Simulation summary

* gamma-yttrium disilicate (P2$_1$/c): r²SCAN computed width of the largest electronic gap close to E$_F$ 5.624 eV, computed gap between the highest occupied and lowest unoccupied levels 5.624 eV
* hafnium trisulfide (P2$_1$/m): LDA+U computed width of the largest electronic gap close to E$_F$ 0.920 eV, computed gap between the highest occupied and lowest unoccupied levels 0.920 eV; vs observed: band gap 1.95 eV
* As1 Ge1 P1 Zn1 (Cc), Se substitutional on P, 1 of 8 replaced: optB88-vdW computed width of the largest electronic gap close to E$_F$ 0.482 eV, computed gap between the highest occupied and lowest unoccupied levels 0.000 eV
* ordered BeCd$_{0.25}$Zn$_{0.75}$Te$_2$ (P3m1): PBEsol+D3(BJ) computed width of the largest electronic gap close to E$_F$ 1.285 eV, computed gap between the highest occupied and lowest unoccupied levels 1.285 eV
* CsHF (C2/m), neutral Cs vacancy, 24-atom cell: PBEsol computed width of the largest electronic gap close to E$_F$ 2.680 eV, computed gap between the highest occupied and lowest unoccupied levels 1.151 eV
* Bi2STeI2, sheet: HSE06 computed width of the largest electronic gap close to E$_F$ 2.003 eV, computed gap between the highest occupied and lowest unoccupied levels 2.003 eV
* CdZn3STe3 (Pmm2), Se substituting for Te (next to 2 Cd and 2 Zn), 1 in 12: r2SCAN+D3(BJ)-ATM computed width of the largest electronic gap close to E$_F$ 1.122 eV, computed gap between the highest occupied and lowest unoccupied levels 1.122 eV
* Si2N2O (Cmc21): HISS computed width of the largest electronic gap close to E$_F$ 7.508 eV, computed gap between the highest occupied and lowest unoccupied levels 7.508 eV
* ordered Mg$_{0.25}$Hg$_{0.5}$Zn$_{0.25}$S (P3m1): DD-r2SCANH computed width of the largest electronic gap close to E$_F$ 1.681 eV, computed gap between the highest occupied and lowest unoccupied levels 1.681 eV
* Sb1 Se2, S substitutional on Se (3-fold site) in a sheet, 1 of 48 replaced: mBEEF computed width of the largest electronic gap close to E$_F$ 1.403 eV, computed gap between the highest occupied and lowest unoccupied levels 1.403 eV
* Fe1 La2 Li1 O6 (R$\bar{3}$): AM05 (remark: not the ground state) computed width of the largest electronic gap close to E$_F$ 0.602 eV, computed gap between the highest occupied and lowest unoccupied levels 0.602 eV
* ordered In$_{0.25}$Al$_{0.75}$Sb (I$\bar{4}$2m), As substitutional on Sb, with 6.25% arsenic: HSE06 computed width of the largest electronic gap close to E$_F$ 1.470 eV, computed gap between the highest occupied and lowest unoccupied levels 1.470 eV
* ordered Ga$_{0.875}$Al$_{0.125}$As (P3m1), Cd substitutional on Ga (site 2 of 7), 1 of 21 replaced: HSE06 computed width of the largest electronic gap close to E$_F$ 1.076 eV, computed gap between the highest occupied and lowest unoccupied levels 0.000 eV
* digallium pentatelluride (I4/m), Zn substitutional on Ga, with 25% zinc: HSE06 computed width of the largest electronic gap close to E$_F$ 1.343 eV, computed gap between the highest occupied and lowest unoccupied levels 0.000 eV; vs observed: Ga2Te5 (I4/m): smallest direct gap 1.36 eV (film, optical absorption corrected for scattering)
* TiPdPb (F-43m): HSE06 computed width of the largest electronic gap close to E$_F$ 0.597 eV, computed gap between the highest occupied and lowest unoccupied levels 0.597 eV
* Ga1 In1 Te3 (P2$_1$/c), Sn substitutional on Ga, 1 of 8 replaced: BLYP computed width of the largest electronic gap close to E$_F$ 0.272 eV, computed gap between the highest occupied and lowest unoccupied levels 0.000 eV
* silver aluminum sulfide (P3m1), Sn substitutional on S (4-fold site), 1 of 18 replaced: r2SCAN+D3(BJ)-ATM computed width of the largest electronic gap close to E$_F$ 0.383 eV, computed gap between the highest occupied and lowest unoccupied levels 0.188 eV; vs observed: undoped AgAlS2 (I-42d): band gap 3.13 eV (single crystal, room-temperature gap)
* orthorhombic bismuth metasilicate (Cmc2$_1$), Ga substitutional on Si, 1 of 4 replaced: r2SCAN0 (remark: doubtful: the cell isn't fully relaxed) computed width of the largest electronic gap close to E$_F$ 2.925 eV, computed gap between the highest occupied and lowest unoccupied levels 2.150 eV, total spin magnetic moment of the cell 1 μ_B, largest single-site spin moment (m$_{max}$) 0.211 μ_B
* chalcostibite copper antimony disulfide, Pd substitutional on Cu, 1 of 8 replaced: LDA computed width of the largest electronic gap close to E$_F$ 0.461 eV, computed gap between the highest occupied and lowest unoccupied levels 0.000 eV; vs observed: CuSbS2 (Pnma): optical gap 1.5 eV (surface oxidised to antimony oxide, optical measurements)
* Br1 Cl1 Sn1 (Pnma), neutral Sn vacancy, cell size N$_{atoms}$ = 24: r2SCAN+rVV10 computed width of the largest electronic gap close to E$_F$ 1.697 eV, computed gap between the highest occupied and lowest unoccupied levels 1.697 eV
* Mn2 O6 Ti1 (P$\bar{3}$1m), neutral O interstitial, cell size N$_{atoms}$ = 27: HSE06 (remark: not the ground state) computed width of the largest electronic gap close to E$_F$ 2.137 eV, computed gap between the highest occupied and lowest unoccupied levels 2.137 eV, total spin magnetic moment of the cell 18 μ_B, largest single-site spin moment (m$_{max}$) 2.899 μ_B
* alpha-quartz SiO2 (P3221), Mg substituting for Si, 1 in 9: HSE06 computed width of the largest electronic gap close to E$_F$ 4.276 eV, computed gap between the highest occupied and lowest unoccupied levels 2.096 eV, total spin magnetic moment of the cell 2 μ_B, largest single-site spin moment (m$_{max}$) 0.430 μ_B; vs observed: undoped SiO2 (quartz, P3121): band gap 9.0 eV (approximate)
* argutite (germanium dioxide): HSE06 computed width of the largest electronic gap close to E$_F$ 3.824 eV, computed gap between the highest occupied and lowest unoccupied levels 3.824 eV; vs observed: band gap 4.68 eV (rutile)
* Mo2 Nb1 Se6, neutral Nb-on-Mo antisite (site 2 of 2) in a sheet, cell size N$_{atoms}$ = 27: HSE06 (remark: doubtful: the moment doesn't fit the electron count, so bands are partly filled on this k-mesh) computed width of the largest electronic gap close to E$_F$ 0.809 eV, computed gap between the highest occupied and lowest unoccupied levels 0.000 eV, total spin magnetic moment of the cell 3.5 μ_B, largest single-site spin moment (m$_{max}$) 0.425 μ_B
* orthorhombic copper germanate, As substitutional on O (3-fold site), 1 of 18 replaced: GAM (remark: not the ground state; doubtful) computed width of the largest electronic gap close to E$_F$ 0.549 eV; vs observed: undoped CuGeO3 (Pmma): optical gap 3.5 eV (roughly, at an unstated temperature, from the absorption edge)
* Al1 N4 Sc2 Y1 (R$\bar{3}$m), neutral Al vacancy, cell size N$_{atoms}$ = 32: r²SCAN (remark: doubtful: the moment doesn't fit the electron count, so bands are partly filled on this k-mesh) computed width of the largest electronic gap close to E$_F$ 0.480 eV, computed gap between the highest occupied and lowest unoccupied levels 0.000 eV
* ordered W$_{0.25}$Mo$_{0.75}$S$_2$ (P$\bar{6}$m2), neutral S vacancy (site 4 of 4), cell size N$_{atoms}$ = 48: rev-vdW-DF2 computed width of the largest electronic gap close to E$_F$ 0.202 eV, computed gap between the highest occupied and lowest unoccupied levels 0.202 eV
* wurtz-stannite Ag$_2$CdSiS$_4$, Na substitutional on Cd, 1 of 4 replaced: r²SCAN computed width of the largest electronic gap close to E$_F$ 1.627 eV, computed gap between the highest occupied and lowest unoccupied levels 0.000 eV; vs observed: undoped Ag2CdSiS4 (Pmn21): band gap 2.56 eV (powder, diffuse reflectance)
* magnesium metasilicate post-perovskite, Ca substitutional on Mg, 1 of 12 replaced: HISS computed width of the largest electronic gap close to E$_F$ 8.295 eV, computed gap between the highest occupied and lowest unoccupied levels 8.295 eV; vs observed: undoped MgSiO3 (enstatite, Pbca): band gap 8.8 eV (300 K, normal-incidence specular reflectance)
* As1 Ga2 In4 P5 (Cm), Se substitutional on P (site 2 of 5), 1 of 15 replaced: r2SCAN+D3(BJ) computed width of the largest electronic gap close to E$_F$ 1.091 eV, computed gap between the highest occupied and lowest unoccupied levels 0.000 eV
* ordered PtS$_{0.75}$Se$_{1.25}$, neutral S vacancy (site 2 of 3) in a sheet, cell size N$_{atoms}$ = 36: HISS computed width of the largest electronic gap close to E$_F$ 1.073 eV, computed gap between the highest occupied and lowest unoccupied levels 1.073 eV
* Ca2 O8 Ru3 (P1): r2SCAN50 computed width of the largest electronic gap close to E$_F$ 5.135 eV, computed gap between the highest occupied and lowest unoccupied levels 5.135 eV, largest single-site spin moment (m$_{max}$) 1.673 μ_B